Calculated properties

Compound, Space group, System, Method, Cell volume per atom [Å3/atom], experiment
trigonal tellurium, -, -1.6% strain applied along the [1-100] axis, revPBE, 36.5, unstrained Te (P3221): volume 33.77 Å³/atom (diffraction)
La2MnAlO6, No. 123, P = 8 GPa, DFT (PBE), 11.0, -
PbSb2O6-type calcium metaantimonate, No. 162, +2.25% strain applied along the [1-100] axis, SevenNet-0 (machine-learned potential), 14.0, "unstrained CaSb2O6 (P-31m): volume 13.27 Å³/atom (294 K, diffraction)"
ScNbGa2, Pmmm, -, MACE-MPA-0 (machine-learned potential), 17.3, -
W2Nb3, No. 69, -, PET-MAD-S 1.6 (machine-learned potential), 17.3, -
TaNb3Sb4, No. 25, -, PET-OMAD-S (machine-learned potential), 20.7, -
LiMo3Te6, P-3m1, -, vdW-DF-C09, 23.6, -
VFeP2S6, No. 5, +1% (001) biaxial strain, rVV10, 19.8, -
Co2Ni3Si10, No. 139, -2.25% (001) biaxial strain, GFN1-xTB (tight binding), 14.3, -
Sn6C5Ge, P3m1, -, PBE+D3, 18.3, -
CSi5N8, I-4, -1.5% uniaxial strain along [001], GFN1-xTB (tight binding), 9.4, -
WMo2Al, Ama2, -1.2% uniaxial strain along [001], DFT (PBEsol), 14.9, -
HfZr3CN3, No. 160, +1.5% strain applied along the [1-100] axis, PET-OMat-S (machine-learned potential), 12.4, -
Sr2TiBiSe6, No. 123, -, SevenNet-l3i5 (machine-learned potential), 29.6, -
platinum, -, -, DFT (PBEsol), 15.0, volume 15.09 Å³/atom (diffraction)
rock-salt lithium chloride, No. 225, -1.6% strain applied along the [001] axis, PET-OMat-S (machine-learned potential), 16.9, unstrained LiCl (Fm-3m): volume 17.00 Å³/atom (diffraction)
Cd2SeTe, Pmc21, -, DFT (PBE), 33.1, -
VMnAs, P4/nmm, -, DFT (PBEsol), 13.5, volume 14.97 Å³/atom (diffraction)
BiSb3Se2Te4, Pm, -, PBE+D3(BJ), 30.1, -
CrRe, No. 221, P = 16 GPa, MACE-MPA-0 (machine-learned potential), 12.8, -
TiFeO3, R3c, +1.6% uniaxial strain along [0001], PET-OMat-S (machine-learned potential), 11.0, unstrained TiFeO3 (R-3): volume 10.53 Å³/atom (diffraction)
diamond cubic tin, -, -, PET-OMAD-S (machine-learned potential), 34.8, volume 34.19 Å³/atom (diffraction)
Bi2RuAlO6, No. 123, -, DFT (PBEsol), 11.4, -
PbZn5S3Se3, No. 156, -, MACE-MPA-0 (machine-learned potential), 24.2, -